First-principles data

Formula; Space group; System; Method; Remark; Result; experimental value
tetragonal NbZn₂Mg; P4/mmm; on the lattice of NbZn2Al; r²SCAN; -; resistivity at 300 K 13.1 μΩ cm; -
tetragonal ordered Zr₂In₀.₅Ga₀.₅; I422; -; SCAN; -; density of states within about 0.2 eV of the Fermi level 0.968 states/eV per atom; -
orthorhombic NaAgTe; Cmme; -; TASK; doubtful; mean electron effective mass 0.35 electron masses; -
CdHg2ZnS4; Cm; -1.5% uniaxial strain along [100], other dimensions held; r²SCAN; without LO-TO splitting; highest zone-center phonon frequency 321 cm⁻¹; -
orthorhombic ordered Hf₀.₂₅Zr₀.₇₅O₂; C222; -; r²SCAN; -; mean electron effective mass 0.66 electron masses; -
orthorhombic Zr₃Ga; Pmmn; -; r2SCAN+SOC; -; density of states within about 0.2 eV of the Fermi level 0.835 states/eV per atom; -
trigonal YTlSnI₆; P312; -; GGA-PBEsol; -; elastic Debye temperature 90.46 K; -
monoclinic ordered Sr₀.₂Ca₀.₈O; C2/m; +1.6% biaxial strain in the (001) plane; GGA-PBEsol; -; static dielectric constant 19.3; -
monoclinic Zn₅Se₃STe; Cm; -; GGA-PBEsol; doubtful; static dielectric constant 10.5; -
tetragonal SrCaLa₄In₂N₂; I4/mmm; -; GGA-PBEsol; doubtful: the cell and its end members may not have kept one structure; energy of mixing from SrLa2InN and CaLa2InN in the P4/mmm structure 1.934 meV/atom; -
tetragonal LaGe₂TaO₈; I4̄; -; r²SCAN; -; "lowest optical phonon at the zone centre (negative if imaginary) 75.59 cm⁻¹; mean lattice thermal conductivity at 300 K 2.782 W/(m K); lattice thermal conductivity across the c axis at 300 K 3.259 W/(m K); mean lattice thermal conductivity at 300 K with a single isotope of each element 2.787 W/(m K)"; -
YAgSe2; P2/m; on the lattice of YAgS2; HSE; -; calculated smallest direct gap 2.484 eV; -
Ba2SnOS3; Immm; -; HSE; -; lowest optical phonon at the zone centre (negative if imaginary) -48.08 cm⁻¹; -
KGaGeSe2S2; C2; -; r²SCAN; -; "density 3.438 g/cm³; mean distance to the nearest neighbour 2.406 Å; lattice constant a 9.386 Å; lattice constant b 8.559 Å; lattice constant c 6.592 Å; β of the conventional cell 132.6 °"; -
rhombohedral Lu₂Y₂GaN₅; R3̄m; -; HSE; without LO-TO splitting; highest zone-center phonon frequency 616 cm⁻¹; -
rhombohedral CdHg₃ZnS₅; R3m; at 1 GPa; GGA-PBEsol; -; lowest optical phonon at the zone centre (negative if imaginary) 19.49 cm⁻¹; -
monoclinic La₂SnSe₄; C2/m; on the lattice of Y2SnSe4; optB88-vdW; -; calculated smallest direct gap 1.305 eV; -
Zr4N2TeSe; P-6m2; -; HSE; -; calculated band gap 0.00 eV; -
tetragonal Si₃Ge₂Sn; I4̄m2; -3.6% uniaxial strain along [001]; r²SCAN; -; mean transverse strain 1.070 %; -
tetragonal MgBeSe₂; I4̄2d; -; DFT-LDA; -; static dielectric constant 8.0; -
cubic Ba₃MgO; Pm3̄m; -; r²SCAN; -; density of states within about 0.2 eV of the Fermi level 0.899 states/eV per atom; -
orthorhombic BaSrIr₂Ge₆; Amm2; -; MACE-MPA-0 (machine-learned potential); -; formation energy -0.51 eV per atom; -
cubic PbTaO₃; Pm3̄m; -; RPA@r2SCAN; -; formation energy -2.18 eV per atom; -
hexagonal SrTe; P6₃/mmc; -; RPA@r2SCAN; -; formation energy -1.96 eV per atom; -
Sb2S3; P21/c; -0.8% biaxial strain in the (010) plane; r2SCAN+D3(BJ); -; lowest optical phonon at the zone centre (negative if imaginary) 28.72 cm⁻¹; -
monoclinic NiWB₂; Pm; -; PBEsol+DMFT; -; "largest lasting moment of a d shell in the paramagnet 0.065 μB; largest instantaneous moment of a d shell 1.065 μB; mass enhancement of the quasiparticles 1.110"; -
yavapaiite-type SrGeP₂O₈; C2/m; -0.5% uniaxial strain along [010]; HSE06+BSE; -; "binding energy of the lowest direct exciton 1.212 eV; refractive index at 589 nm with excitons 1.744"; -
orthorhombic Ti₃Ge₄Si₂; C222; -; r²SCAN; -; "electron-phonon coupling constant λ 0.373; electrons' mean free path at 300 K 7.644 nm"; -
BaSiF6; Fm-3m; -; optB88-vdW; -; volume 19.9 Å³ per atom; BaSiF6 (R-3m): volume = 13.08 Å³/atom (diffraction)
tetragonal Pd₄Ni; I4/mmm; -; HSE; -; volume 14.4 Å³ per atom; -
orthorhombic HfTaW₂C₄; Cmmm; on the lattice of HfTaNb2C4; r2SCAN+SOC; -; density of states within about 0.2 eV of the Fermi level 0.367 states/eV per atom; -
rhombohedral Nb₂IrCo₃; R3̄m; -; HSE; -; formation energy 0.17 eV per atom; -